Simulation summary

PET-OMAD-S (machine-learned potential) gives tetragonal Mg<sub>5</sub>GaSn in P4/mmm a C44 of 17.06 GPa, a Poisson's ratio from the Hill-averaged bulk and shear moduli of 0.327, a longitudinal wave velocity of the polycrystalline aggregate of 4.334 km/s, a transverse wave speed c<sub>T</sub> in a polycrystalline solid of 2.197 km/s and an elastic Debye temperature θ<sub>D</sub> of 262.0 K.
WC predicts that Sc2AlGa in Fm-3m has a calculated band-gap energy of 0.00 eV.
rVV10 gives gamma′-Co<sub>4</sub>N (+0.8% equibiaxial strain in (001)) a D(E) averaged from about 0.2 eV below to about 0.2 eV above E<sub>F</sub> of 1.399 states/eV per atom, a near-E<sub>F</sub> spin polarization of -81.11 %, a largest local magnetic moment (spin contribution) of 1.932 μ_B, an E<sub>strain</sub> of 1.571 meV/atom and an average of the two in-plane principal stresses (tension taken as positive) of 3.112 GPa. Experimentally, Co4N (Pm-3m) has an ordered moment of 1.48 μB (film, for Co, 300 K, XMCD).
HSE06 predicts that hexagonal HfS in P6<sub>3</sub>/mmc has a mean atomic volume of 16.8 Å3/atom.
PBEsol+D3(BJ) gives trigonal Te in P3<sub>1</sub>21 (-0.5% [0001] uniaxial strain) (remark: doubtful: it relaxed to a cell whose proportions differ from the given one's by over 8%) an E<sub>strain</sub> of 0.134 meV/atom and an axial stress under uniaxial loading (tensile positive) of -0.278 GPa.
PET-OMat-S+D3(BJ) (machine-learned potential) predicts that monoclinic ordered Hf<sub>0.5</sub>Zr<sub>0.5</sub>O<sub>2</sub> in Pc (-1% equibiaxial strain in (001)) has an E<sub>strain</sub> of 2.826 meV/atom and an average of the two in-plane principal stresses (tension taken as positive) of -4.057 GPa.
GFN1-xTB (tight binding) gives Al3PAs2 in P63mc (remark: without LO-TO splitting) a highest Γ-point phonon frequency of 429 cm^-1.
HISS predicts that Al3Ga5C2O8 in P1 has a calculated band-gap energy of 5.31 eV.